| Formula | Space group | System | Method | Result | experimental value |
|---|---|---|---|---|---|
| rock-salt NaF | Fm-3m | - | DFT-PBE | lattice constant a 4.694 Å | a = 4.634 Å (villiaumite, rock salt, 298 K, X-ray diffraction) |
| PdSbTe | P213 | - | DFT-PBE | lattice constant a 6.644 Å; density 8.058 g/cm³; mean distance to the nearest neighbour 2.744 Å; shortest distance between two atoms 2.728 Å | a = 6.536 Å (diffraction) |
| 4Hc-TaSe2 | - | antimony atom occupying a selenium lattice site (Sb_Se) (site 2 of 4), 1 in 24 | PBE+D3(BJ) | lattice constant a 3.431 Å; lattice constant c 24.62 Å; mean distance from the doped site to its 3 nearest neighbours 2.818 Å; change in volume per atom -0.447 % | - |
| Co2Pd | I4/mmm | - | DFT-PBE | lattice constant a 2.649 Å; lattice constant c 10.68 Å | - |
| WMoN2 | P63/mmc | - | DFT-PBEsol | lattice constant a 2.840 Å; lattice constant c 11.38 Å | - |
| InGaPAs | R3m | zinc atom occupying a gallium lattice site (Zn_Ga), 1 in 7 | DFT-PBEsol | lattice constant a 4.038 Å; lattice constant c 20.27 Å; mean distance from the doped site to its 4 nearest neighbours 2.426 Å; change in volume per atom -0.872 % | - |
| As | Cmce | - | PBE+D3(BJ) | lattice constant a 3.746 Å; lattice constant b 10.85 Å; lattice constant c 4.267 Å | a = 3.64, b = 11.09, c = 4.46 Å (orthorhombic black-phosphorus type, X-ray diffraction, on the paper's own axes) |
| Sc5Al3N8 | C2/m | - | DFT-r2SCAN | lattice constant a 10.63 Å; lattice constant b 6.167 Å; lattice constant c 5.331 Å | - |
| wulfenite (PbMoO4) | - | - | DFT-r2SCAN | lattice constant a 5.455 Å; lattice constant c 12.07 Å; density 6.792 g/cm³; mean distance to the nearest neighbour 1.916 Å; shortest distance between two atoms 1.776 Å | a = 5.435, c = 12.11 Å (wulfenite), density = 6.75 g/cm³ |
| Ta2NbN3 | Ima2 | - | DFT (LDA) | lattice constant a 5.750 Å; lattice constant b 8.930 Å; lattice constant c 5.158 Å; density 12.46 g/cm³; mean distance to the nearest neighbour 2.062 Å; shortest distance between two atoms 2.021 Å | - |
| MoHf2C3 | P63mc | nitrogen atom occupying a carbon lattice site (N_C) (next to 1 Hf and 3 Mo), 5.56% N | DFT-PBEsol | lattice constant a 3.546 Å; lattice constant c 15.73 Å; mean distance from the doped site to its 4 nearest neighbours 2.084 Å; change in volume per atom -0.077 % | - |
| Sn2GeSiO8 | Pm | - | DFT-PBEsol | lattice constant a 4.502 Å; lattice constant b 3.015 Å; lattice constant c 9.170 Å; density 6.218 g/cm³; mean distance to the nearest neighbour 1.901 Å; β of the conventional cell 90.46 ° | - |
| CoNiAl2 | P4/mmm | - | DFT-PBE | lattice constant a 4.057 Å; lattice constant c 2.895 Å | - |
| Ta2Nb3N5 | C2 | - | DFT-PBE | lattice constant a 10.59 Å; lattice constant b 5.118 Å; lattice constant c 4.135 Å; density 10.79 g/cm³; mean distance to the nearest neighbour 2.230 Å; β of the conventional cell 102.6 ° | - |
| HfPtSe3Te | P3m1 | Zr substituting for Hf, 1 in 4 | PBE+D3(BJ) | lattice constant a 3.795 Å; lattice constant c 11.35 Å; mean distance from the doped site to its 6 nearest neighbours 2.709 Å; change in volume per atom -0.240 % | - |
| HfSnS4 | P2/m | - | PBE+D3(BJ) | lattice constant a 5.792 Å; lattice constant b 3.624 Å; lattice constant c 6.358 Å; density 5.295 g/cm³; mean distance to the nearest neighbour 2.547 Å; β of the conventional cell 91.61 ° | - |
| Ge3Si5 | Pm | - | DFT-PBE | lattice constant a 6.821 Å; lattice constant b 3.948 Å; lattice constant c 6.827 Å; β of the conventional cell 109.4 ° | - |
| Cd3SSeTe | P3m1 | iodine atom occupying a tellurium lattice site (I_Te), 1 in 4 | DFT-PBEsol | lattice constant a 4.354 Å; lattice constant c 10.76 Å; mean distance from the doped site to its 4 nearest neighbours 2.990 Å; change in volume per atom 1.708 % | - |
| Pb4S3Se | Pmmm | - | DFT-r2SCAN | lattice constant a 4.261 Å; lattice constant b 6.028 Å; lattice constant c 8.526 Å; density 7.614 g/cm³; mean distance to the nearest neighbour 2.993 Å; mean distance from S to its 6 nearest neighbours 3.004 Å | - |
| BP | - | oxygen atom occupying a phosphorus lattice site (O_P) in a sheet, 1 in 16 | DFT-r2SCAN | lattice constant a 3.157 Å; height between the outermost atoms 0.000 Å; mean distance from the doped site to its 3 nearest neighbours 1.571 Å; change in area per atom -2.675 % | - |
| WVS2Se2 | P3m1 | - | PBE+D3(BJ) | lattice constant a 3.214 Å; lattice constant c 12.24 Å | - |
| BiSb5Te6 | P3m1 | Sn substituting for Sb (site 3 of 5), 1 in 15 | PBE+D3(BJ) | lattice constant a 4.307 Å; lattice constant c 23.43 Å; mean distance from the doped site to its 6 nearest neighbours 3.108 Å; change in volume per atom -0.113 % | - |
| Li3Zn2SbO6 | C2/m | - | DFT-PBE | lattice constant a 5.320 Å; lattice constant b 9.157 Å; lattice constant c 5.260 Å | - |
| CdAs2O6 | P-31m | - | DFT-PBEsol | lattice constant a 4.898 Å; lattice constant c 4.889 Å; density 5.855 g/cm³; mean distance to the nearest neighbour 1.910 Å; shortest distance between two atoms 1.860 Å | a = 4.83, c = 4.87 Å (PbSb2O6 type) |
| Ge3C | R3m | phosphorus atom occupying a germanium lattice site (P_Ge) (site 9 of 12), 2.78% P | DFT-r2SCAN | lattice constant a 3.641 Å; lattice constant c 71.70 Å; mean distance from the doped site to its 4 nearest neighbours 1.896 Å; change in volume per atom -0.366 % | - |
| Sn2Ge5Si | R3m | - | DFT-PBEsol | lattice constant a 4.152 Å; lattice constant c 40.66 Å | - |
| InGa3N4 | P3m1 | oxygen atom occupying a nitrogen lattice site (O_N) (site 1 of 4), 1 in 16 | DFT-PBEsol | lattice constant a 3.255 Å; lattice constant c 10.79 Å; mean distance from the doped site to its 4 nearest neighbours 2.095 Å; change in volume per atom 0.306 % | - |
| GeSb2Se2Te2 | R3m | phosphorus atom occupying a tellurium lattice site (P_Te) (next to 3 Sb), 1 in 8 | rev-vdW-DF2 | lattice constant a 4.114 Å; lattice constant c 39.83 Å; mean distance from the doped site to its 3 nearest neighbours 2.656 Å; change in volume per atom -2.539 % | - |
| BaB6 | Pm-3m | Sr substituting for Ba, 1 in 4 | DFT-r2SCAN | lattice constant a 4.250 Å; mean distance from the doped site to its 24 nearest neighbours 3.127 Å; change in volume per atom -1.279 % | - |
| ZnGeCSe | R3m | - | DFT-PBE | lattice constant a 3.526 Å; lattice constant c 18.88 Å; density 5.610 g/cm³; mean distance to the nearest neighbour 2.139 Å; shortest distance between two atoms 2.028 Å | - |
| Hf2Ti5N7 | P-1 | - | DFT-r2SCAN | lattice constant a 3.064 Å; lattice constant b 6.868 Å; lattice constant c 7.514 Å | - |
| In2Al4P3As3 | Cm | silicon atom occupying a phosphorus lattice site (Si_P) (next to 1 Al and 3 In), 16.7% Si | DFT-r2SCAN | lattice constant a 13.43 Å; lattice constant b 4.008 Å; lattice constant c 11.61 Å; mean distance from the doped site to its 4 nearest neighbours 2.522 Å; change in volume per atom 0.747 % | - |